{"formula": "Ag2Bi2SeSF4", "sg": "#38", "xc": "DFT-r2SCAN", "highest zone-center phonon frequency of the computed cell [cm-1]": 387.8}
{"formula": "CsKLuInCl6", "sg": "#146", "xc": "DFT (LDA)", "remark": "doubtful", "reciprocal of the direction-averaged inverse hole effective mass [m_e]": 0.983}
{"formula": "Sc3In4Si2", "sg": "#189", "xc": "DFT-HSE06", "mean atomic volume [Å3/atom]": 21.1}
{"formula": "PbGeTe4", "sg": "I422", "case": "-0.5% biaxial strain in the (001) plane", "xc": "LDA+SOC", "N(E) within ~0.2 eV of E_F [states/eV per atom]": 0.225}
{"formula": "TiNbAlC", "sg": "#186", "xc": "PET-OMAD-S (machine-learned potential)", "remark": "without LO-TO splitting", "ω_max(Γ) [cm-1]": 661}
{"formula": "AlRh2NiC", "sg": "#123", "xc": "vdW-DF-cx", "ΔH_f [eV per atom]": -0.24}
{"formula": "BeZn3Te4", "sg": "#160", "xc": "DFT-PBEsol", "remark": "without LO-TO splitting", "ω_max(Γ) [cm-1]": 467}
{"formula": "alpha-TiPt", "xc": "PET-OMat-S (machine-learned potential)", "ΔH_f [eV per atom]": -0.94}
{"formula": "AlB5Sb5As", "sg": "#6", "xc": "DFT-PBEsol", "remark": "without LO-TO splitting", "ω_max(Γ) [cm-1]": 610}
{"formula": "Ca2SnSe2S", "sg": "#44", "xc": "DFT (LDA)", "mean atomic volume [Å3/atom]": 24.4}
{"formula": "bronze-phase titanium dioxide", "xc": "DFT-r2SCAN", "calculated band gap [eV]": 3.20, "measured": "band gap = 3.0 eV (TiO2 (B), n-type)"}
{"formula": "BaZnF5", "sg": "C2/c", "xc": "DFT-HSE06", "mean atomic volume [Å3/atom]": 17.9}
{"formula": "Zn2InN", "sg": "#194", "case": "in the Mg2InN lattice", "xc": "DFT (LDA)", "N(E) within ~0.2 eV of E_F [states/eV per atom]": 0.347}
{"formula": "Fr2Ga2Sb2O", "sg": "#12", "xc": "DFT-HSE06", "calculated band gap [eV]": 0.81}
{"formula": "delafossite ScCuO2", "sg": "#166", "xc": "GW (G0W0 from HSE06)", "calculated band gap [eV]": 3.86, "measured": "optical gap = 3.88 eV (3-layer polytype, powder, UV-vis absorption spectra)"}
{"formula": "Ba2RuRhGe2", "sg": "P-4m2", "xc": "DFT-PBEsol", "lowest zone-center optical phonon frequency (negative if imaginary) [cm-1]": 72.35}